Calculations on the copper nickel lead sulfide Cu<sub>2</sub>NiPbS<sub>4</sub> (I-4, no. 82) (+0.8% uniaxial strain along [001]) with DFT-PBEsol yield a cell volume per atom of 19.1 Å3/atom. Calculations on In<sub>6</sub>P<sub>5</sub>As (Cm, no. 8) (-2% uniaxial strain along [001]) with PET-MAD-S 1.6 (machine-learned potential) yield a cell volume per atom of 25.9 Å3/atom. Calculations on BiHfBaNaO<sub>6</sub> (F-43m, no. 216) with DFT-PBEsol yield a cell volume per atom of 14.2 Å3/atom. Calculations on Cd4SeTe3 (P3m1) with SevenNet-l3i5 (machine-learned potential) yield a cell volume per atom of 34.8 Å3/atom. With DFT-PBEsol, we obtain for the niobium titanium vanadium silicide NbTiV<sub>2</sub>Si<sub>4</sub> (Pmmm, no. 47) a cell volume per atom of 13.7 Å3/atom. With DFT (LDA), we obtain for cubic SrTiO3 (Pm-3m) a cell volume per atom of 11.5 Å3/atom. Experiment gives SrTiO3 (Pm-3m) a volume of 11.85 Å³/atom (diffraction). Calculations on the barium iron titanium oxide BaFe<sub>2</sub>TiO<sub>6</sub> (P4/mmm, no. 123) with MACE-MPA-0 (machine-learned potential) yield a cell volume per atom of 11.9 Å3/atom. Calculations on HfTa2C3 (P-3m1) (-1.5% uniaxial strain along [1-100]) with SevenNet-0 (machine-learned potential) yield a cell volume per atom of 11.6 Å3/atom. With DFT-PBE, we obtain for the scandium gallium oxide Sc<sub>3</sub>GaO<sub>6</sub> (R3, no. 146) a cell volume per atom of 11.5 Å3/atom. Calculations on the lead magnesium sulfide PbMgS<sub>2</sub> (R3m, no. 160) with rev-vdW-DF2 yield a cell volume per atom of 28.1 Å3/atom. With DFT-PBE, we obtain for V<sub>2</sub>PBr (Amm2, no. 38) (at 2.5 GPa) a cell volume per atom of 18.6 Å3/atom. With DFT-PBEsol, we obtain for corundum-type Ti<sub>2</sub>O<sub>3</sub> (+1% biaxial strain in the (0001) plane) a cell volume per atom of 10.3 Å3/atom. Measurements on unstrained Ti2O3 (R-3c) find a volume of 10.53 Å³/atom (diffraction).